Simulation summary

crystal; space group; case; method; result; expt.
CrNaTe2; Fd-3m; -; r²SCAN; net magnetic moment μ 0.8 Bohr magnetons per atom; CrNaTe2 (P-3m1): saturation moment per atom = 0.65 μB (single crystal, in a saturating field, 2 K, SQUID magnetometry)
potassium gallium hydride (KGaH4); Pnma; -; the RPA on formation and cohesion (on PBEsol's orbitals); "cohesive energy in the random-phase approximation 2.36 eV per atom; formation energy from exact exchange plus RPA correlation (EXX+RPA) -0.21 eV per atom"; -
Na3ScF6; P21/c; -; r²SCAN; volume 13 Å3/atom; volume = 13.20 Å³/atom (diffraction)
sodium triborate (NaB3O5); P2_1; -; r²SCAN; "ρ 2.54 g/cc; cohesive energy 6.28 eV per atom"; (Na2O)0.25(B2O3)0.75 (alloy, amorphous): density = 2.266 g/cm³ (annealed glass, batch composition, Archimedes in kerosene)
lead fluoride (PbF2); P-62m; gap: HSE06, wavelength: 589, thickness: 500; an independent-particle absorption spectrum (r2SCAN+rVV10, shifted to HSE06's gap); "calculated blueshift of the optical absorption onset from the electronic band gap 0.38 eV; polarization anisotropy of the absorption onset 1.09 eV; absorption coefficient at 589 nm 0.00 per μm; photovoltaic efficiency limit for an absorber thickness of 500 nm 0.0 %; Abbe no. 33.1"; -
CrMn3O6; Ia-3; -; PBE0; volume 10 Å3/atom; -
Be2PN3; Cmc2_1; -; HSE; calculated minimum vertical gap between the valence and conduction bands 6.48 eV; -
Pd2Li9O4F5; Immm; -; HSE; calculated bandgap energy 3.7 eV; -
SnZnRuLi; F-43m; -; a learned potential, on a structure that the potential relaxed and DFT didn't; "volume of the MLFF-optimized structure without DFT optimization 15.02 Å3/atom; energy of formation ΔE_f from a machine-learned interatomic potential at the geometry optimized with that potential rather than DFT -0.229 eV per atom; MLIP energy above competing phases (MLIP-relaxed structure, no DFT relaxation) 46 meV/atom"; -
Cs2As3; R-3c; -; HSE; calculated bandgap energy 1.2 eV; -
Mn3PN4; I-42m; -; r²SCAN; formation energy from the elements -0.7 eV per atom; -
MgH2SO4F2; P2_1/m; -; r2SCAN+rVV10; calculated minimum vertical gap between the valence and conduction bands 6.98 eV; -
ZnIn2S4; I-4; -; r2SCAN+rVV10; net magnetic moment μ 0.0 Bohr magnetons per atom; -
AlScBa2Te5; Cmc2_1; -; r2SCAN+rVV10; volume 34 Å3/atom; -
aluminum niobate (AlNbO4); F-43m; -; GGA-PBE; volume 24 Å3/atom; -
Li2Ga5; P4/mmm; -; r²SCAN; "ρ 5.22 g/cc; E_hull (compound itself excluded from the hull) 152 meV/atom; cohesive energy 2.59 eV per atom; electronic density of states at the Fermi level N(E_F) 0.32 per eV per atom"; -
PbHgMoO5; P-1; -; r²SCAN; formation energy from the elements -1.5 eV per atom; -
Tl3RbS4; P4/mcc; -; r2SCAN+rVV10; formation energy from the elements -0.6 eV per atom; -
α-stannous pyrophosphate; -; -; r²SCAN; formation energy from the elements -2.0 eV per atom; -
SrRb2P4O12; I-4; -; HSE; net magnetic moment μ 0.0 Bohr magnetons per atom; -
Tc3Ta2Ti4; I4mm; -; r²SCAN; volume 16 Å3/atom; -
VOICl6; P-1; -; HSE; calculated minimum vertical gap between the valence and conduction bands 2.53 eV; -
Ra2LaTaO6; I4/m; -; r2SCANh; "calculated minimum vertical gap between the valence and conduction bands 4.91 eV; ρ 8.65 g/cc; E_hull (compound itself excluded from the hull) -46 meV/atom"; -
NiCdF5; P-1; -; r2SCAN+U; net magnetic moment μ 0.3 Bohr magnetons per atom; -